mBEEF run on CaCuLa₂ [P4/mmm] finished: V/N = 33 Å3/atom
PET-OMat-S (machine-learned potential) run on RuZn₂Zr [P4/mmm] finished: V/N = 16 Å3/atom
r2SCAN run on Rh [P63/mmc] finished: V/N = 14 Å3/atom [lab value: Rh (Fm-3m): volume = 13.75 Å³/atom (diffraction)]
OFR2 run on InB3Sb4 [Cm] finished: V/N = 22 Å3/atom
r2SCAN run on AgCuSc₂Se₄ [Cm], under 3 GPa finished: V/N = 21 Å3/atom
WC run on CdF₆Si [Fm-3m], under 16 GPa finished: V/N = 13 Å3/atom
r2SCAN run on CaPt₃Y₂ [P4/mmm] finished: V/N = 21 Å3/atom
r2SCAN run on O₆PbSc₂Sn [R3] finished: V/N = 13 Å3/atom
HSE06 run on Ni8LiCu3 [P-3m1] finished: V/N = 11 Å3/atom
MACE-MPA-0 (machine-learned potential) run on Y2Rh4AlGa3 [Amm2] finished: V/N = 18 Å3/atom
PBEsol run on ordered Cd₀.₆Mg₀.₄S [R3m] finished: V/N = 24 Å3/atom
PET-MAD-S 1.6 (machine-learned potential) run on SiC [Imm2], at 15 GPa finished: V/N = 10 Å3/atom [lab value: SiC (24-layer polytype, R3m) at ambient pressure: volume = 10.37 Å³/atom (diffraction)]
PBEsol run on Ga₃La₂Y [P4/mmm] finished: V/N = 24 Å3/atom
SevenNet-l3i5 (machine-learned potential) run on Nb2TiSiC4 [P3m1], +0.8% uniaxial strain along [11-20] finished: V/N = 13 Å3/atom
r2SCAN-L run on AgCu3In2 [P3m1] finished: V/N = 17 Å3/atom
HSE06+D3(BJ) run on ordered ZrSSe₀.₅Te₀.₅ [P3m1] finished: V/N = 24 Å3/atom
AM05 run on F₆LiTlZr [P312], (0001) plane strained biaxially by -1.5% finished: V/N = 17 Å3/atom
LAK run on TaCu3 [P63/mmc] finished: V/N = 14 Å3/atom
r2SCAN run on ordered Ge₀.₁₂₅Si₀.₈₇₅ [Amm2] finished: V/N = 20 Å3/atom
PET-OMAD-S (machine-learned potential) run on ordered Si₀.₅Ge₀.₅ [C2/c] finished: V/N = 21 Å3/atom
r2SCAN run on chalcopyrite CuAlS2 [I-42d], +2% uniaxial strain along [001] finished: V/N = 18 Å3/atom [lab value: unstrained CuAlS2 (I-42d): volume = 18.38 Å³/atom (diffraction)]
HSE06 run on CaMoO₆Pb₂ [C2/m] finished: V/N = 14 Å3/atom
HSE06+D3(BJ) run on HfSe₅TeTiZr [P1] finished: V/N = 24 Å3/atom
SevenNet-0 (machine-learned potential) run on ordered TlCd₀.₅Zn₀.₅F₃ [P4/mmm] finished: V/N = 17 Å3/atom